Computed values

compound & symmetry & case & theory & remark & result & experiment \\
\hline
indium monoselenide & - & two-dimensional structure & GGA-PBEsol & - & in-plane ⟨Y$_{2D}$⟩ 51.06 N/m & - \\
Mg$_3$GeO$_4$ & Cm, #8 & - & DFT-LDA & doubtful & hole effective mass (harmonic mean over directions) 1.949 m_0 & - \\
CuHgSBr & Pmma & +1% biaxial strain in the (100) plane & DFT-LDA & - & ΔE vs. the undeformed cell 0.748 meV/atom; mean in-plane stress σ$_∥$ (positive = tensile) 0.534 GPa & - \\
ordered Mg$_{0.5}$Zn$_{0.5}$Se & R3m, #160 & - & DFT-LDA & - & E$_f$ -0.90 eV per atom & - \\
TaNbP2 & Pmm2 & - & optB88-vdW & - & electronic DOS in a window of about ±0.2 eV centered on the Fermi energy 0.236 states/eV per atom & - \\
2H-WSSe & - & ε$_{biax}$ = -2% in the (0001) plane & PBE+D3(BJ) & without LO-TO splitting & highest optical phonon frequency at Γ 424 cm-1 & WSSe (P3m1): highest zone-centre phonon 422 cm⁻¹ (film, 1 layer, 10 K, Raman) \\
GeHf$_5$N$_8$ & I-4, #82 & ε$_{biax}$ = -2.25% in the (001) plane & mBJ & - & hole effective mass (harmonic mean over directions) 1.642 m_0 & - \\
CoNiCu & P3m1 & - & GGA-PBEsol & - & electronic DOS in a window of about ±0.2 eV centered on the Fermi energy 1.056 states/eV per atom; mean Fermi velocity ⟨v$_F$⟩ 3.010 10⁵ m/s; spin polarization around the Fermi energy -67.26 %; largest on-site spin moment 1.570 μ_B & - \\